First-principles data

At the PET-OMat-S+D3(BJ) (machine-learned potential) level, tetragonal Ba$_{4}$CaS$_{5}$ in #139 shows an average volume per atom of 30.8 Å³/atom.

According to r2SCAN, cubic RhAgCu$_{2}$ in #225 has an average volume per atom of 13.5 Å³/atom.

At the MS2 level, CaF2-type FeSi$_{2}$ (+1.2% biaxial strain parallel to (001)) shows an average volume per atom of 12.9 Å³/atom. Experiment gives unstrained FeSi2 (P4/mmm) a volume of 12.47 Å³/atom (diffraction).

At the HSE06 level, Ta$_{2}$AlC MAX phase (-2.4% biaxial strain parallel to (10$\bar{1}$0)) shows an average volume per atom of 13.8 Å³/atom.

According to HSE06, orthorhombic Ti$_{2}$TaSn in #63 has an average volume per atom of 17.8 Å³/atom.

According to r2SCAN, Ti2Pt2AlSb in I-42d has an average volume per atom of 18.8 Å³/atom.

At the HSE06 level, hexagonal Co$_{3}$Si in #194 ([0001] axis strained uniaxially by +2.4%) shows an average volume per atom of 10.1 Å³/atom.

According to PBEsol, tetragonal PdNiGe in #129 ([110] axis strained uniaxially by +1.5%) has an average volume per atom of 13.4 Å³/atom.

According to LDA, tetragonal AlGa$_{2}$PAs$_{2}$ in #119 has an average volume per atom of 21.4 Å³/atom.

According to HSE06, NiAs-type ScTe (+2% biaxial strain parallel to (11$\bar{2}$0)) has an average volume per atom of 25.9 Å³/atom.

According to HSE06, tetragonal LaFeGe$_{3}$ in #107 has an average volume per atom of 18.5 Å³/atom. Experimentally, it has a volume of 19.01 Å³/atom (295 K, diffraction).

At the PBEsol level, hexagonal SiSn in #186 (+2% biaxial strain parallel to (0001)) shows an average volume per atom of 27.7 Å³/atom.